Simulation summary

Within r2SCAN, tetragonal SrGa4Ge3 (space group P4/mmm, no. 123) is found to have a volume of 21.7 Å3/atom. monoclinic V3SSe5 (space group Cm, no. 8) was studied in r²SCAN+D3(BJ), where its volume equals 19.9 Å3/atom. B11 TiAu ((001) plane strained biaxially by -1%) was studied in LDA, where its volume equals 15.9 Å3/atom. Experiment gives unstrained TiAu (Pm-3m) a volume of 17.23 Å³/atom (diffraction). rhombohedral Ba6Ni5O15 (space group R32, no. 155) (3 GPa) was studied in PBEsol, where its volume equals 13.2 Å3/atom. tetragonal NiGe (space group I4/mmm, no. 139) was studied in MACE-MPA-0 (machine-learned potential), where its volume equals 14.1 Å3/atom. In the lab, NiGe (Pnma) shows a volume of 13.40 Å³/atom (diffraction). rhombohedral GeSi4C2 (space group R3m, no. 160) ((0001) plane strained biaxially by +1.5%) was studied in PBEsol, where its volume equals 14.4 Å3/atom. Within EAM (force field), Mg2Cu (space group P-3m1) is found to have a volume of 19.3 Å3/atom. As measured, Mg2Cu (Fddd) has a volume of 18.22 Å³/atom (diffraction). Within BEEF-vdW, Pb2CaNBi (space group P4/mmm) is found to have a volume of 26.6 Å3/atom. Within rev-vdW-DF2, Hf2TaS2Se4 (space group P3m1) (+0.8% uniaxial strain along [0001]) is found to have a volume of 22.9 Å3/atom. rhombohedral K4CuCl5 (space group R3m, no. 160) was studied in PBEsol, where its volume equals 34.9 Å3/atom. orthorhombic ordered Hg0.75Cd0.25S0.5Se0.5 (space group Cmm2, no. 35) was studied in PBEsol, where its volume equals 27.0 Å3/atom. tetragonal Rb2MgBr2Cl2 (space group I4/mmm, no. 139) was studied in r2SCAN, where its volume equals 30.8 Å3/atom. rhombohedral Pt (space group R-3m, no. 166) was studied in rev-vdW-DF2, where its volume equals 15.6 Å3/atom. In experiments on Pt (Fm-3m), the volume is 15.08 Å³/atom (diffraction). orthorhombic Cu2HgSnTe4 (space group Ama2, no. 40) was studied in PBEsol, where its volume equals 29.5 Å3/atom. Within EAM (force field), triclinic Cu4Ag2Al9 (space group P-1, no. 2) is found to have a volume of 15.5 Å3/atom. cubic Be5Fe (space group F-43m, no. 216) (AFM stacking of FM (001) layers) was studied in PBEsol, where its volume equals 8.1 Å3/atom. rhombohedral KBiCl6 (space group R-3m, no. 166) was studied in PET-OMat-S (machine-learned potential), where its volume equals 35.7 Å3/atom. NbMoTi4Si2C8 (space group Pm) was studied in PBEsol, where its volume equals 12.3 Å3/atom. Within PBEsol, trigonal Ge6SSeTe4 (space group P-3m1, no. 164) is found to have a volume of 23.9 Å3/atom. orthorhombic MnAu5 (space group Pmmn, no. 59) ((100) plane strained biaxially by -1.2%) was studied in SevenNet-0 (machine-learned potential), where its volume equals 17.4 Å3/atom. Within r2SCAN, Na2LiSbTe4 (space group I-4) (remark: doubtful: it relaxed to a cell whose proportions differ from the given one's by over 8%) is found to have a volume of 34.9 Å3/atom. Within SevenNet-0 (machine-learned potential), orthorhombic Ag2InF5 (space group Cmcm, no. 63) is found to have a volume of 18.6 Å3/atom. tetragonal Fe5Pt3 (space group P4/mmm, no. 123) was studied in EAM (force field), where its volume equals 12.3 Å3/atom. A-type Gd2O3 was studied in MACE-MPA-0 (machine-learned potential), where its volume equals 14.4 Å3/atom. In the lab, Gd2O3 (Ia-3) shows a volume of 15.70 Å³/atom (diffraction). MnP-type MoAs (space group Pnma) was studied in r2SCAN, where its volume equals 16.3 Å3/atom. orthorhombic Ag2CdSiSeTe3 (space group Aem2, no. 39) (Cm ordering, 42% unlike pairs) was studied in r2SCAN, where its volume equals 30.0 Å3/atom. Within optPBE-vdW, triclinic C20H14N2O8 (space group P-1, no. 2) (8 GPa) is found to have a volume of 7.8 Å3/atom. Measurements on C20H14N2O8 (P-1) at ambient pressure find a volume of 9.84 Å³/atom (296 K, diffraction). Within HSE06, rhombohedral Li2CaPbCl6 (space group R3, no. 146) (+1.5% uniaxial strain parallel to [0001]) is found to have a volume of 24.8 Å3/atom. Nb2WMoSe8 (space group Pmm2) was studied in rev-vdW-DF2, where its volume equals 21.2 Å3/atom. monoclinic C12H24MnN6O2S4 (space group P21/c, no. 14) (2 GPa) was studied in rVV10, where its volume equals 9.5 Å3/atom. In experiments on C12H24MnN6O2S4 (P21/c) at ambient pressure, the volume is 10.80 Å³/atom (200 K, diffraction). Within r2SCAN, tetragonal Ag2AuAl (space group P4/mmm, no. 123) is found to have a volume of 16.8 Å3/atom. Within PBEsol, Zn2Si2As3P (space group C2) is found to have a volume of 20.7 Å3/atom.